1. SnSi5Ge6 in Cm: GLLB-SC calculated smallest direct gap 0.814 eV
2. cubic BaTiO3 in Pm-3m, +2% biaxial strain in the (001) plane: B3LYP calculated smallest direct gap 3.346 eV [lab value: unstrained BaTiO3 (Pm-3m): band gap = 3.41 eV (thermal gap from high-temperature equilibrium conductivity (above 600 C), conductivity minimum vs PO2)]
3. Zn3In2S6 in P3m1, (0001)-plane biaxial strain: +1.2%: HSE06@PBE calculated smallest direct gap 1.195 eV [lab value: unstrained Zn3In2S6 (P3m1): band gap = 2.8 eV (optical absorption)]
4. GaAlO3 in Cm: HSE06@PBE calculated smallest direct gap 5.131 eV [lab value: GaAlO3 (alloy, R-3c): band gap = 6.45 eV (film, XPS energy-loss onset)]
5. rock-salt PbSe in Fm-3m: vdW-DF-cx calculated smallest direct gap 0.433 eV [lab value: smallest direct gap = 0.29 eV (rocksalt, 300 K)]
6. HfGeSi2O8 in I-4m2, +1.6% biaxial strain in the (001) plane: PBE0@PBE calculated smallest direct gap 3.489 eV
7. ordered Ge0.5Sn0.5O in P4mm: HSE06@PBE calculated smallest direct gap 2.603 eV
8. Sc2O2Te in I4/mmm: PBE (remark: doubtful: the gap is so narrow that the bands may be crossed or inverted) calculated smallest direct gap 1.708 eV
9. MgCdZnO3 in Imm2, +3% uniaxial strain along [100], other dimensions held: PBE0@PBE calculated smallest direct gap 2.916 eV
10. zinc blende ZnSe: B3PW91 calculated smallest direct gap 2.595 eV [lab value: band gap = 2.58 eV (sphalerite, at Γ)]
11. LuGaAl2O6 in R3: HSE06@PBE calculated smallest direct gap 5.988 eV
12. metacinnabar (HgS): r²SCAN0 calculated smallest direct gap 1.168 eV [lab value: HgS (F-43m): optical gap = 0.54 eV (film, absorption edge from transmission and reflection)]
13. In3GaTe2Se2 in P3m1, (0001)-plane biaxial strain: +2%: B3LYP (remark: doubtful: the step to a band edge, which was taken from another method's bands, may not hold here) calculated smallest direct gap 0.370 eV
14. RbCuTiN2 in P-4m2, +3% uniaxial strain along [100], other dimensions held: PBEsol calculated smallest direct gap 0.911 eV
15. SnSi3O8 in C2, at 10 GPa: HSE06 calculated smallest direct gap 5.027 eV
16. SrMg2Bi2 in P-3m1: HSE06@PBE calculated smallest direct gap 1.037 eV
17. Al3B3N5As in Cm: PBEsol calculated smallest direct gap 1.085 eV
18. MoWS2Se2 in P-6m2: r²SCAN+rVV10 calculated smallest direct gap 1.283 eV [lab value: MoWS2Se2 (alloy, P63/mmc): optical gap = 1.74 eV (nanostructure, UV-Vis absorbance)]
19. Cd2SSe in C2/m, +0.75% biaxial strain in the (100) plane: PBE calculated smallest direct gap 0.465 eV
20. alpha-Si3N4, under uniaxial strain of +2.4% in the [0001] direction: r²SCAN calculated smallest direct gap 5.284 eV [lab value: unstrained Si3N4 (P31c): optical gap = 5.6 eV (powder, diffuse reflectance edge)]
21. 4H-SiC, uniaxially strained by +2.4% along [1-100], zero transverse strain: PBE0@PBE calculated smallest direct gap 4.982 eV [lab value: unstrained SiC (3C, F-43m): smallest direct gap = 6.0 eV (298 K)]
22. B2NP in P3m1, (11-20) biaxial strain, ε∥ = +2%, ε⊥ = 0: HSE06@PBE calculated smallest direct gap 1.507 eV
23. Na4TeO5 in P-1: HSE06@PBE calculated smallest direct gap 3.735 eV
24. rutile MgF2 in P4_2/mnm: PBE+D4 calculated smallest direct gap 6.607 eV [lab value: band gap = 12.2 eV]